When orthorhombic ZrTiO₄ (space group Pmn2₁) (-1% (001) biaxial strain) is calculated with PET-MAD-S 1.6 (machine-learned potential), the cell volume per atom is 18.8 Å3/atom.
We ran PBE on orthorhombic Al₄P₃Bi (space group Amm2) and found that its cell volume per atom is 23.5 Å3/atom.
We ran PBE+U on tetragonal GdOs₂As₂ (space group P4/nmm) and found that its cell volume per atom is 18.3 Å3/atom.
When In3Ga2AlAs6 (space group Cm) is calculated with PET-OMAD-S (machine-learned potential), the cell volume per atom is 25.4 Å3/atom.
We ran r2SCAN+D3(BJ) on trigonal In₂GaSeS₃ (space group P3m1) (+4.5% [112̄0] uniaxial strain) and found that its cell volume per atom is 24.7 Å3/atom.
When rhombohedral LuScO₃ (space group R3m) is calculated with PET-OMat-S (machine-learned potential), the cell volume per atom is 13.2 Å3/atom.
When InAl5As2Sb4 (space group P3m1) is calculated with r2SCAN, the cell volume per atom is 28.2 Å3/atom.
We ran PBEsol on δ′-NbN and found that its cell volume per atom is 10.6 Å3/atom. When it is measured, the volume is 10.55 Å³/atom (diffraction).
When tetragonal In₂AsSb (space group P4̄m2) is calculated with r2SCAN, the cell volume per atom is 31.8 Å3/atom.
We ran GFN1-xTB (tight binding) on AlB5N6 (space group Amm2) (remark: doubtful: it relaxed to a cell whose proportions differ from the given one's by over 8%) and found that its cell volume per atom is 10.9 Å3/atom.
When LiBS2 (space group R3m) (at 2 GPa) is calculated with PBE, the cell volume per atom is 14.9 Å3/atom.
We ran SevenNet-l3i5 (machine-learned potential) on half-Heusler MgNiBi (space group F-43m) and found that its cell volume per atom is 20.6 Å3/atom.
We ran PET-MAD-S 1.6 (machine-learned potential) on tetragonal Ga₂AlNSb₂ (space group I4̄m2) (-2% (110) biaxial strain) and found that its cell volume per atom is 21.7 Å3/atom.
We ran Stillinger-Weber (force field) on trigonal Hg₆SSe₅ (space group P3m1) and found that its cell volume per atom is 27.6 Å3/atom.
When trigonal Sn₂Ge₅Si (space group P3m1) is calculated with PET-OMat-S (machine-learned potential), the cell volume per atom is 26.5 Å3/atom.
When B20 CoSi (space group P2₁3) (+0.5% (111) biaxial strain) is calculated with PET-MAD-S 1.6 (machine-learned potential), the cell volume per atom is 10.6 Å3/atom.